First-principles data

Within PET-OMat-S+D3(BJ) (machine-learned potential), monoclinic Ga2S3 (Cc) is found to have a volume of 21.3 Å³/atom. Experiment gives Ga2S3 (Cc) a volume of 21.34 Å³/atom (294 K, diffraction).
Ba3Ca4 (I4/mmm, no. 139) was studied in r²SCAN, where its volume equals 52.2 Å³/atom.
Within r2SCAN+D3(BJ), CaAg2ZnF8 (C2/m) is found to have a volume of 14.2 Å³/atom.
Within GGA-PBEsol, Ni2Fe2CoPd2 (Pm, no. 6) is found to have a volume of 12.1 Å³/atom.
Within SevenNet-l3i5 (machine-learned potential), LaRhPF (P4/nmm) is found to have a volume of 17.9 Å³/atom.
Within r²SCAN, Mn2Fe3Pd3Ni2 (P4mm, no. 99) (remark: not the ground state) is found to have a volume of 13.3 Å³/atom.
CdHg4SeTe4 (P1, no. 1) was studied in r²SCAN, where its volume equals 34.2 Å³/atom.
Cu4In3Sn3Sb2 (Cm, no. 8) was studied in MACE-MPA-0 (machine-learned potential), where its volume equals 23.2 Å³/atom.
SrPb2V2O8 (R-3m, no. 166) was studied in HSE06, where its volume equals 14.5 Å³/atom.
ScAu5 (C2/m) was studied in PET-MAD-S 1.6 (machine-learned potential), where its volume equals 18.0 Å³/atom.
Rb2OsO2F4 (C2/m, no. 12) was studied in GGA-PBEsol (remark: doubtful: two programs disagree under PBEsol), where its volume equals 15.9 Å³/atom.
SnPtS4 (P2/m, no. 10) was studied in rVV10, where its volume equals 21.3 Å³/atom.
Within r²SCAN, Sr2CdGe2OS6 (P-421m, no. 113) is found to have a volume of 24.3 Å³/atom.
MgAg2SnTe2Se2 (Fmm2) was studied in HSE06, where its volume equals 30.5 Å³/atom.
Ti3Ta2NbGe4 (Amm2, no. 38) was studied in r²SCAN, where its volume equals 16.2 Å³/atom.
Within PET-OMat-S (machine-learned potential), YScSe2 (P-3m1, no. 164) is found to have a volume of 22.8 Å³/atom.
Pt4Au4MgAg7 (R3m, no. 160) was studied in r²SCAN, where its volume equals 16.6 Å³/atom.
Be3HgTe2S2 (Cmm2) was studied in HSE06, where its volume equals 20.9 Å³/atom.
Within PET-OMAD-S (machine-learned potential), NbV3O10 (P1, no. 1) is found to have a volume of 12.6 Å³/atom.
Within GGA-PBEsol, Co2NiPt3Si6 (Pm, no. 6) is found to have a volume of 12.7 Å³/atom.
Pb2Sn2Te3Se (Cm) was studied in r2SCAN+rVV10, where its volume equals 31.8 Å³/atom.
Within PET-MAD-S 1.6 (machine-learned potential), Fr4K2I5Cl (P-3m1, no. 164) is found to have a volume of 52.5 Å³/atom.
TaWSi (P-62m, no. 189) was studied in PET-OMat-S (machine-learned potential), where its volume equals 15.5 Å³/atom.
Within GGA-PBEsol, PbSn2ZnSe4 (P2/m, no. 10) is found to have a volume of 24.9 Å³/atom.
Ag3AuSn4Sb4 (P-43m, no. 215) was studied in HISS, where its volume equals 26.4 Å³/atom.
Within GGA-PBEsol, Cu3Sc2InO6 (C2/m) is found to have a volume of 12.9 Å³/atom.
Within PET-MAD-S 1.6 (machine-learned potential), Li2RaGeTe3Se (Cm, no. 8) is found to have a volume of 32.4 Å³/atom.
Within HSE06, TiV5CrMo (Immm, no. 71) is found to have a volume of 13.5 Å³/atom.
Within HSE03, Ti2WSi2 (P4/mbm, no. 127) is found to have a volume of 14.6 Å³/atom.
Within HSE06, MnRuRh2Ga2 (Cm, no. 8) is found to have a volume of 13.7 Å³/atom.
MgCdZn2S4 (Cm) was studied in MACE-MPA-0 (machine-learned potential), where its volume equals 22.4 Å³/atom.
KNa2LaI6 (R3, no. 146) was studied in B1WC, where its volume equals 42.5 Å³/atom.